Cd5S4Te in P3m1, #156, same cell size and shape as Hg5S4Te | MACE-MPA-0 (machine-learned potential) | softest optical mode frequency at q = 0 (negative if unstable): 14.98 cm⁻¹
MnS2 (manganese sulfide) in R-3m, #166 | rVV10+SOC | near-Fermi-level density of states (DOS, window half-width ≈ 0.2 eV): 0.310 states/eV per atom | maximum spin magnetic moment on a single atom: 2.861 Bohr magnetons | maximum on-site orbital magnetic moment (absolute value): 0.001 Bohr magnetons; vs lab value: MnS2 (Pa-3): ordered moment 5 μB (for Mn, 4.2 K)
CdHg3ZnS5 (cadmium mercury zinc sulfide) in R3m, #160, under 1.5 GPa pressure | hybrid DFT (HSE06) | theoretical minimum direct energy gap: 0.960 eV
zinc-blende BP in F-43m, #216, -3% (110) biaxial strain | PET-OMat-S (machine-learned potential) | strain-induced change in total energy: 27.31 meV atom⁻¹ | direction-averaged in-plane stress σip (positive for tension): -13.02 GPa
NbAu intermetallic in P4/nmm, #129 | DFT (r2SCAN) | theoretical VBM–CBM gap: 0.00 eV
2H-Ag, [0001]–[11-20] shear strain: +2.25% | hybrid DFT (HSE06) | near-Fermi-level density of states (DOS, window half-width ≈ 0.2 eV): 0.252 states/eV per atom | Fermi-surface average of vF: 14.53 10⁵ m/s | strain-induced change in total energy: 0.231 meV atom⁻¹ | shear stress σs: 0.405 GPa
ZrTiN (zirconium titanium nitride) in Cmmm, #65 | rSCAN (remark: doubtful: it includes the strain energy of another functional's geometry) | excess enthalpy over a mechanical mixture of Pnnm Zr2N and Pnnm Ti2N: 31.34 meV atom⁻¹
Nb3Pd in Cmmm | SevenNet-l3i5 (machine-learned potential) | cell volume per atom: 17.5 Å3/atom
CrGe2 in P6222 | hybrid DFT (HSE06) (remark: without LO-TO splitting) | highest Γ-point phonon frequency: 314 cm⁻¹
CuAlTe2 (copper aluminum telluride) in Pm, #6, under 0.5 GPa pressure | DD-r2SCANH | theoretical VBM–CBM gap: 1.34 eV; vs lab value: CuAlTe2 (chalcopyrite, I-42d) at ambient pressure: band gap 2.06 eV (300 K)
PbMg2SiSb4 in I-4, #82, +0.8% (001) biaxial strain | DFT (LDA) (remark: doubtful: the gap is so narrow that the bands may be crossed or inverted) | theoretical VBM–CBM gap: 0.14 eV
ZnAg2GeS2Se2 in Fmm2, #42 | hybrid DFT (HSE06) (remark: doubtful) | harmonic average of the effective mass of holes over crystal directions: 0.361 mₑ
Ca2Pb3O8 in C2/m | SevenNet-0 (machine-learned potential) (remark: without LO-TO splitting) | highest Γ-point phonon frequency: 512 cm⁻¹
CoGe2 (cobalt germanide) in Fm-3m, #225 | DFT (LDA) | formation energy from the elements: -0.14 eV per atom
Sr2Ag4Ga2SnSi in C2 | DFT (r2SCAN) | cell volume per atom: 22.4 Å3/atom
YCo4Ga intermetallic in F-43m, #216, uniaxially strained by -2% along [001] | DFT (r2SCAN) | density ρ: 7.772 g/cm³ | mean nearest-neighbour distance: 2.578 Å | shortest Co–neighbor distance in the first coordination shell: 2.446 Å | longest Co bond length in the first coordination shell: 2.498 Å | average transverse strain: 1.165 %
Ge3P4 in P-43m, #215 | DFT (r2SCAN) | density ρ: 3.986 g/cm³ | mean nearest-neighbour distance: 2.354 Å | cell parameter a: 5.222 Å | average nearest-neighbor distance at the 4-coordinate Ge site: 2.354 Å
CuLi4KO2Se in P4/mmm, #123 | MACE-MPA-0 (machine-learned potential) | elastic stiffness constant C44: 9.34 GPa | Poisson's ratio (Voigt–Reuss–Hill average): 0.346
HfPd6Zn intermetallic in P4/mmm, #123, +1.5% (001) biaxial strain, out-of-plane dimension fixed | DFT (r2SCAN) | softest optical mode frequency at q = 0 (negative if unstable): 92.43 cm⁻¹
Hf2RhCu3 intermetallic in P4mm, #99, under 16 GPa pressure | hybrid DFT (HSE06) | softest optical mode frequency at q = 0 (negative if unstable): 88.00 cm⁻¹
SnZn4S5 in Imm2 | hybrid DFT (HSE06) | cell volume per atom: 22.1 Å3/atom
TiSi5Mo2Ru4 in I4/mmm, #139 | DFT (r2SCAN) | near-Fermi-level density of states (DOS, window half-width ≈ 0.4 eV): 0.480 states/eV per atom | maximum zone-centre phonon frequency ω_max of the modelled cell: 409.2 cm⁻¹ | excess enthalpy over a mechanical mixture of P4/mmm Ti3MoRu2 and P4/mmm Si3MoRu2: -85.55 meV atom⁻¹
AlCuSi2O6 in R32, #155 | hybrid DFT (HSE06) | formation energy from the elements: -2.17 eV per atom
HfGeO4 in Cmmm, #65 | rSCAN | average electron effective mass: 0.37 mₑ
Cu2Co2PtNi in P4/mmm, +1% biaxial strain in the (001) plane, other dimensions held | DFT-PBEsol | near-Fermi-level density of states (DOS, window half-width ≈ 0.2 eV): 1.150 states/eV per atom | spin polarisation of the electronic states near the Fermi level: -68.69 % | maximum spin magnetic moment on a single atom: 1.742 Bohr magnetons | strain-induced change in total energy: 3.481 meV atom⁻¹ | direction-averaged in-plane stress σip (positive for tension): 4.570 GPa
CrNiP (chromium nickel phosphide) in P-62m, #189 | SevenNet-l3i5 (machine-learned potential) | formation energy from the elements: -0.56 eV per atom
CdSiF6 in R-3, #148, +2% (10-10) biaxial strain | DFT-PBEsol | strain-induced change in total energy: 1.923 meV atom⁻¹ | direction-averaged in-plane stress σip (positive for tension): 1.181 GPa
CsKZrF6 in P312, -4.5% biaxial strain in the (10-10) plane, other dimensions held | DFT-PBEsol | softest optical mode frequency at q = 0 (negative if unstable): -37.54 cm⁻¹ | average ε∞: 2.039 | zero-frequency electronic refractive index (directional average): 1.428
BiSbTe3 in P2/m, #10, under 0.5 GPa pressure | r2SCAN+D3(BJ) (remark: without LO-TO splitting) | highest Γ-point phonon frequency: 163 cm⁻¹; vs lab value: BiSbTe3 (alloy, R-3m) at ambient pressure: highest zone-centre phonon 155.5 cm⁻¹ (Raman)
BaCa3Se4 (barium calcium selenide) in P4/mmm, #123 | PET-MAD-S 1.6 (machine-learned potential) | formation energy from the elements: -2.28 eV per atom
Ge in Cmmm | hybrid DFT (HSE06) | cell volume per atom: 18.7 Å3/atom; vs lab value: Ge (Fd-3m): volume 22.64 Å³/atom (298 K, diffraction)
In3PAs2 in P3m1, #156 | DFT (r2SCAN) | cell volume per atom: 27.6 Å3/atom